Calculated properties

With PBEsol, we obtain for FeO (Fm-3m) (+3% uniaxial strain along [111]) a net magnetic moment of 2.0 μB/atom. With r2SCAN, we obtain for Cs2MnTe2 (Ibam) (-3% uniaxial strain along [010]) a net magnetic moment of 1.0 μB/atom. With r2SCAN, we obtain for CrN2Ta (P3m1, No. 156) a net magnetic moment of 0.4 μB/atom. Calculations on CaMnSb2 (I4/mmm, No. 139) (at 8 GPa) with PBEsol yield a net magnetic moment of 0.0 μB/atom. With rSCAN, we obtain for CrLiO2 (C2/m, No. 12) a net magnetic moment of 0.0 μB/atom. Calculations on CaGa2Mn2 (I4/mmm, No. 139) with PBE yield a net magnetic moment of 1.1 μB/atom. Calculations on Cr8Mg3MnO16 (Cm, No. 8) with PBE+U yield a net magnetic moment of 0.2 μB/atom. Calculations on CuCr2S4 (Fd-3m) (at 1.5 GPa) with HSEsol yield a net magnetic moment of 0.8 μB/atom. When CuCr2S4 (thiospinel, Fd-3m) at ambient pressure is measured, the saturation moment per atom is 0.7143 μB. Calculations on InCoAu2Sn2 (Immm) with LDA yield a net magnetic moment of 0.1 μB/atom. With PBE+U, we obtain for Ga12Gd2Pd (P4/nbm, No. 125) a net magnetic moment of 0.0 μB/atom. With PBE, we obtain for AlMnNiTa (F-43m, No. 216) (lattice parameters set to TaMnIrAl values) a net magnetic moment of 0.0 μB/atom. Calculations on Co6Ge3Si3Ti (P3m1, No. 156) ((0001) in-plane biaxial strain of -3%, no out-of-plane cell relaxation) with PBEsol yield a net magnetic moment of 0.0 μB/atom. Calculations on Cu2FeSe4Sn (I-42m, No. 121) (biaxial ε∥ = +1%, (001) plane) with r2SCAN yield a net magnetic moment of 0.0 μB/atom. With PBE+U, we obtain for LiMn2O6Sb (P4mm, No. 99) a net magnetic moment of 0.6 μB/atom. With PBE, we obtain for ReSe4Ti (P-6m2, No. 187) a net magnetic moment of 0.1 μB/atom. Calculations on tetrataenite (FeNi) (under uniaxial strain of -0.75% in the [001] direction) with PBE yield a net magnetic moment of 1.6 μB/atom. In the lab, unstrained Fe0.5Ni0.5 (alloy, Fm-3m) shows a saturation moment per atom of 1.65 μB (magnetisation). With PBE+U, we obtain for Cr3F12V (I4/mmm, No. 139) a net magnetic moment of 0.3 μB/atom. With revPBE, we obtain for BiFe2O6Ti (R3, No. 146) a net magnetic moment of 0.0 μB/atom. With r2SCAN, we obtain for HfS4V (P21/c, No. 14) a net magnetic moment of 0.2 μB/atom. With PBEsol, we obtain for L12 NiPt3 (Pm-3m, No. 221) (remark: doubtful) a net magnetic moment of 0.3 μB/atom. Calculations on YBiMn2O6 (R3) with PBE+U yield a net magnetic moment of 0.8 μB/atom. With r2SCAN, we obtain for cubic perovskite F3MnRb (Pm-3m, No. 221) (uniaxially strained by +3% along [110], zero transverse strain) a net magnetic moment of 0.0 μB/atom. With PBEsol, we obtain for Mn2O6TiZr (R3, No. 146) (under uniaxial strain of +0.5% in the [1-100] direction) a net magnetic moment of 0.0 μB/atom. Calculations on AgCu2NiF7 (P-1) with r2SCAN yield a net magnetic moment of 0.1 μB/atom. With r2SCAN, we obtain for CrCsF6Ni (Imma, No. 74) a net magnetic moment of 0.0 μB/atom. With PBE, we obtain for AsMn2 (P4/nmm, No. 129) (ferromagnetic) a net magnetic moment of 1.6 μB/atom. With PBEsol, we obtain for Fe5Mn2Pt (Amm2, No. 38) a net magnetic moment of 2.0 μB/atom. Calculations on Li2CoC2O6 (Fdd2) with PBE+U yield a net magnetic moment of 0.0 μB/atom. With PBEsol+U, we obtain for Cr2O4Zn (Fd-3m, No. 227) (ferromagnetic) a net magnetic moment of 0.9 μB/atom. Calculations on AlFe2Rh (P4/mmm, No. 123) with PBE yield a net magnetic moment of 1.1 μB/atom. With PBEsol0, we obtain for hexagonal perovskite Cl3NiRb a net magnetic moment of 0.4 μB/atom. With r2SCAN, we obtain for CaLi3MnP3 (R-3, No. 148) a net magnetic moment of 0.0 μB/atom.